| Compound | Symmetry | Case | Functional | Remark | Result | measured |
|---|---|---|---|---|---|---|
| intermetallic NiAg | P4/mmm | - | EAM (force field) | - | G$_{Hill}$ 37.53 GPa; E$_{Hill}$ 102.5 GPa; single-crystal elastic constant C11 188.4 GPa; single-crystal elastic constant C12 80.03 GPa; single-crystal elastic constant C13 115.0 GPa; single-crystal elastic constant C33 147.2 GPa | - |
| PbHgSe$_2$ (lead mercury selenide) | R3m | - | r²SCAN+D3(BJ) | - | computed minimum direct energy gap 0.847 eV | - |
| TaVCo6 | P-6m2 | at 8 GPa | MS2 | - | electronic DOS in a window of about ±0.2 eV centered on the Fermi energy 0.677 states/eV per atom | - |
| Ga$_2$Sb$_2$S$_3$Te$_3$ | - | nanosheet | SCAN | doubtful | ionization potential 5.15 eV | - |
| zinc-blende ZnS | F-43m | +1% biaxial strain in the (001) plane | PBEsol | - | theoretical density 4.174 g/cm3; mean distance to the closest neighbouring atom 2.327 Å; minimum first-shell coordination distance d$_{min}$ of S 2.327 Å; maximum first-shell bond length around sulfur 2.327 Å; strain perpendicular to the (001) plane -1.222 % | unstrained ZnS (β, F-43m): density 4.09 g/cm³ (300 K) |
| YSc$_2$InN$_4$ (yttrium scandium indium nitride) | P4mm | - | PBEsol | - | single-crystal elastic constant C13 116.9 GPa; single-crystal elastic constant C33 284.1 GPa; single-crystal elastic constant C44 126.3 GPa; ν$_{VRH}$ 0.230; longitudinal sound speed in the polycrystalline material 7.649 km/s; transverse acoustic velocity v$_T$ in polycrystalline form 4.529 km/s | - |
| ZrMo$_2$O$_8$ (zirconium(IV) molybdate) | - | nanosheet, +1% biaxial strain in its plane | LDA | - | ionization potential 8.89 eV | - |
| CdCu2O3 | P3m1 | - | PBE | - | electronic DOS in a window of about ±0.2 eV centered on the Fermi energy 0.851 states/eV per atom; degree of spin polarisation around E$_F$ -28.17 %; largest local spin magnetic moment μ$_{spin}$ 0.409 μ_B | - |
| Pb$_2$SSe | R-3m | - | HSE03 | - | computed band gap 0.54 eV | PbS0.5Se0.5 (alloy, Fm-3m): band gap 0.33 eV (300 K) |
| MgMnGe (magnesium manganese germanide) | P4/nmm | -2.25% uniaxial strain along [001] | PET-OMat-S (machine-learned potential) | - | E$_{strain}$ 3.194 meV atom⁻¹; uniaxial tensile stress (negative in compression) -2.840 GPa | - |
| GdFeNi$_3$B (gadolinium iron nickel boride) | P6/mmm | - | PBE+U | - | a-axis length 5.035 Å; unit cell dimension c 6.984 Å | - |
| intermetallic YHfFe$_4$ | F-43m | - | LDA | - | electronic DOS in a window of about ±0.2 eV centered on the Fermi energy 0.935 states/eV per atom; degree of spin polarisation around E$_F$ 11.48 %; largest local spin magnetic moment μ$_{spin}$ 1.596 μ_B | - |
| Na$_2$TaNbO$_6$ (sodium tantalum niobium oxide) | P4/mmm | -1.5% biaxial strain in the (001) plane | PBEsol | doubtful | m$_e$* 0.38 m₀ | - |
| InGa$_2$NAs$_2$ | P3m1 | - | PET-OMat-S (machine-learned potential) | - | incompressibility 63 GPa | - |
| alpha-manganese monoselenide | Fm-3m | - | LDA (VWN) | not the ground state | magnetic moment 2.24 μ_B/atom | - |
| Ga$_4$PAs$_3$ | P-4m2 | - | GFN1-xTB (tight binding) | - | volume 23.6 Å^3/atom | - |
| Sr$_2$AlNbO$_6$ (strontium aluminum niobate) | P4/mmm | -1% biaxial strain in the (100) plane | PW91 | doubtful | hole eff. mass (directional harmonic avg.) 1.242 m₀ | - |
| ZrTi$_2$MoSi$_8$ (zirconium titanium molybdenum silicide) | C222 | - | PBE | - | volume 14.6 Å^3/atom | - |
| B-α caesium tin iodide | - | +1.6% uniaxial strain along [001] | r²SCAN | - | computed minimum direct energy gap 0.483 eV | - |
| AuScSe$_2$ (gold scandium selenide) | P3m1 | - | PBEsol | - | E$_{form}$ -0.90 eV atom⁻¹ | - |
| TaNb$_4$N$_5$ (tantalum niobium nitride) | Cm | -3% uniaxial strain along [001], other dimensions held | PBE | - | electronic DOS in a window of about ±0.2 eV centered on the Fermi energy 0.112 states/eV per atom | - |
| FeNiMn$_4$O$_8$ (iron nickel manganese oxide) | P1 | - | PBE+U | - | magnetic moment 0.71 μ_B/atom | - |
| SnPbSe2 | P4/mmm | - | PBE | - | E$_{form}$ -0.49 eV atom⁻¹ | - |
| GaAlO$_3$ (gallium aluminum oxide) | Cm | -2.4% biaxial strain in the (100) plane | PBEsol | - | m$_e$* 0.32 m₀ | - |